Computed values

CoMnF4 (Cmmm)
functional: r2SCAN meta-GGA
remark: not the ground state
highest spin magnetic moment among all atomic sites: 4.241 μ_B

MnPSe3, 2D sheet
functional: HSE06 hybrid DFT
highest spin magnetic moment among all atomic sites: 4.428 μ_B

Cd2EuAs2 (P-3m1), (0001)-oriented surface, film thickness 21.3 Å
functional: DFT (PBEsol)
highest spin magnetic moment among all atomic sites: 6.768 μ_B

rock-salt BaTe (Fm-3m), neutral H_i, 32 atoms per supercell
functional: DFT-LDA
remark: doubtful
highest spin magnetic moment among all atomic sites: 0.313 μ_B

ordered AlP0.5As0.5 (P3m1), neutral V_Al (next to 1 As and 3 P), 36 atoms per supercell
functional: DFT (PBE)
highest spin magnetic moment among all atomic sites: 0.151 μ_B

Zn2EuAs2 (P-3m1)
functional: r2SCAN meta-GGA
highest spin magnetic moment among all atomic sites: 6.801 μ_B
expt.: ordered moment 7.33 μB (single crystal, for Eu, 4 K, single-crystal neutron diffraction)

Sn3N4 (P31c), Ga_Sn (site 1 of 2), site fraction 1/12
functional: DFT (PBEsol)
highest spin magnetic moment among all atomic sites: 0.219 μ_B

ReAg2Cl6 (R-3)
functional: r2SCAN+rVV10
remark: not the ground state
highest spin magnetic moment among all atomic sites: 1.854 μ_B

CrCuS2 (R3m), (11-20)-oriented surface, film thickness 5.2 Å
functional: DFT-LDA
highest spin magnetic moment among all atomic sites: 3.352 μ_B

hexagonal GdCl3, (0001)-oriented surface, film thickness 8.1 Å
functional: HSE06 hybrid DFT
highest spin magnetic moment among all atomic sites: 6.856 μ_B

Si2GeO6 (C2), neutral Ge vacancy, 36-atom cell
functional: DFT (PBEsol)
remark: doubtful
highest spin magnetic moment among all atomic sites: 0.742 μ_B

ErLaO3 (P3m1)
functional: HSE06 hybrid DFT
highest spin magnetic moment among all atomic sites: 2.966 μ_B
expt.: ErLaO3 (Pnma): ordered moment 6.34 μB (for Er, 1.5 K)

ScLuGd2O6 (P21/c)
functional: DFT (PBE)
highest spin magnetic moment among all atomic sites: 6.785 μ_B
mixing enthalpy with respect to Pnma GdScO3 and Pnma GdLuO3: 5.572 meV/atom

CrLuO3 (Pnma)
functional: DFT (PBEsol)
remark: not the ground state
highest spin magnetic moment among all atomic sites: 2.312 μ_B
expt.: ordered moment 2.51 μB (for Cr, 4.2 K)

full-Heusler AlFe2Nb (Fm-3m), neutral Nb_Al, 32 atoms per supercell
functional: optB86b-vdW
highest spin magnetic moment among all atomic sites: 0.007 μ_B

VCrCl6, sheet
functional: HSE06 hybrid DFT
highest spin magnetic moment among all atomic sites: 3.001 μ_B

VHfO4 (P21/m)
functional: DFT (PBE)
highest spin magnetic moment among all atomic sites: 0.722 μ_B

tolbachite (CuCl2), 2D sheet, 2-layer stack
functional: DFT (PBE)
highest spin magnetic moment among all atomic sites: 0.509 μ_B

Fe2Co (Cmmm), (010)-oriented surface, film thickness 17.6 Å
functional: DFT-LDA
highest spin magnetic moment among all atomic sites: 2.678 μ_B

MoMnO4 (P2/c)
functional: DFT-LDA
remark: not the ground state; doubtful: the moment doesn't fit the electron count, so bands are partly filled on this k-mesh
highest spin magnetic moment among all atomic sites: 2.080 μ_B

Sb4S3SeTe2, neutral V_Te (6-fold site) in a sheet, 20 atoms per supercell
functional: DFT (PBE)
highest spin magnetic moment among all atomic sites: 0.000 μ_B

Ir2Co (C2/c), (001)-oriented surface, film thickness 4.3 Å
functional: DFT (PBEsol)
remark: doubtful
highest spin magnetic moment among all atomic sites: 1.510 μ_B

MnNaO2 (P-1)
functional: DFT (PBEsol)
highest spin magnetic moment among all atomic sites: 3.462 μ_B
expt.: ordered moment 2.92 μB (for Mn, neutron powder diffraction)

CoO8I2 (R-3), 2D sheet, 1L
functional: rev-vdW-DF2
highest spin magnetic moment among all atomic sites: 0.076 μ_B

Hf2TiVO8 (P-1)
functional: DFT (PBEsol)
highest spin magnetic moment among all atomic sites: 0.742 μ_B
mixing enthalpy with respect to C2/m Ti3VO8 and C2/m Hf3VO8: 4.923 meV/atom

NiZnRb2Cl6 (P-3)
functional: r2SCAN meta-GGA
highest spin magnetic moment among all atomic sites: 1.577 μ_B

MnCdS2 (R3m)
functional: DFT (PBEsol)
remark: not the ground state
highest spin magnetic moment among all atomic sites: 4.215 μ_B

MnNa6Cl8 (Fm-3m)
functional: PBE+rVV10L+U
highest spin magnetic moment among all atomic sites: 4.616 μ_B

BiTlSe2 (R-3m), neutral Bi_Tl, biaxially strained by +1.2% in the (0001) plane (ordered-cell indices), supercell of 28 atoms
functional: HSE06 hybrid DFT
highest spin magnetic moment among all atomic sites: 0.000 μ_B

WO3 (Pm-3m), N_O, 4.17% N-doped
functional: r2SCAN meta-GGA
remark: doubtful
highest spin magnetic moment among all atomic sites: 0.560 μ_B

ZrHfSi2O8 (I-4m2), neutral V_Si (site 2 of 2), 36 atoms per supercell
functional: DFT (PBE)
remark: doubtful
highest spin magnetic moment among all atomic sites: 0.503 μ_B

FeKSe2 (C2/c)
functional: DFT (PBEsol)
highest spin magnetic moment among all atomic sites: 2.624 μ_B
expt.: ordered moment 3 μB (powder, for Fe, neutron diffraction)